Computed values

| crystal | space group | case | functional | remark | result | expt. |
|---|---|---|---|---|---|---|
| Sn3S5Se | Cm | - | PET-MAD-S 1.6+D3(BJ) (machine-learned potential) | without LO-TO splitting | highest zone-center phonon frequency 342 cm⁻¹ | - |
| c-boron nitride | - | +3.6% uniaxial strain parallel to [111] | non-SCC DFTB (tight binding) | - | calculated band gap 7.19 eV | unstrained BN (zincblende, F-43m): band gap = 6.4 eV (300 K) |
| AlLa2SbTe6 | Cm | - | rVV10 | doubtful | mean electron effective mass 0.25 electron masses | - |
| PdV2BaO8 | P-3 | ε_biax = -1% in the (11-20) plane | r2SCAN meta-GGA | - | volume 14.0 Å³ per atom | - |
| Sr2SeTe | P4/mmm | - | WC | - | calculated band gap 1.83 eV | - |
| Al5Ag3 | Cmm2 | - | DFT (PBEsol) | - | volume 16.3 Å³ per atom | - |
| Ti2CoIr3 | R-3m | - | SevenNet-0 (machine-learned potential) | - | formation energy -0.52 eV per atom | - |
| ErAgTe2 | R-3m | - | PBEsol+SOC | - | net magnetic moment 0.63 μB per atom | - |
| Nb4S3Se5 | P3m1 | - | r2SCAN+D3(BJ) | - | lowest optical phonon at the zone centre (negative if imaginary) 12.50 cm⁻¹ | - |
| ZnSnSb2 | I-42d | +1.2% biaxial strain in the (001) plane | HSE06 hybrid DFT | - | calculated smallest direct gap 0.335 eV; energy relative to the unstrained cell 1.919 meV/atom; mean in-plane stress, positive in tension 0.872 GPa | unstrained ZnSnSb2 (I-42d): band gap = 0.4 eV |
| Cu2ZnHfSe4 | I-4 | - | mBEEF | - | mean electron effective mass 0.56 electron masses | - |
| YIn2Sc3N6 | Amm2 | - | r2SCAN meta-GGA | - | calculated band gap 0.98 eV | - |
| Ag8Zr3Hf | Immm | - | HSE06 hybrid DFT | - | formation energy -0.01 eV per atom | - |
| CrTaSiC3 | P3m1 | - | HSE06 hybrid DFT | - | volume 12.0 Å³ per atom | - |
| ScSbO4 | P21/c | - | HSE06 hybrid DFT | - | calculated band gap 4.09 eV | - |
| PtRh2Ru | P4/mmm | - | HSE12s | - | calculated band gap 0.00 eV | - |
| Mo2W2S7Se | P3m1 | +1.5% equibiaxial strain in (0001), other strain components zero | r2SCAN+D3(BJ) | without LO-TO splitting | highest zone-center phonon frequency 464 cm⁻¹ | - |
| V3TiZr4As4 | C2/m | - | r2SCAN meta-GGA | - | volume 16.9 Å³ per atom | - |
| GeSi3 | P2/m | - | r2SCAN+rVV10 | - | calculated smallest direct gap 0.572 eV | - |
| Si5C | I-4m2 | ε_biax = +1.5% in the (001) plane | MEAM (force field) | - | volume 17.1 Å³ per atom | - |
| YZrC2 | P4/mmm | - | DFT-LDA | - | formation energy -0.44 eV per atom | - |
| PbCdSn2Se4 | P2/m | -0.8% biaxial strain in the (001) plane | DFT (PBEsol) | without LO-TO splitting | highest zone-center phonon frequency 153 cm⁻¹ | - |
| SnGeSi | P-3m1 | ε_biax = +1.5% in the (0001) plane | DFT-LDA | - | density of states within about 0.2 eV of the Fermi level 0.050 states/eV per atom | - |
| Hg3ZnS4 | Amm2 | - | N12 | - | volume 24.0 Å³ per atom | - |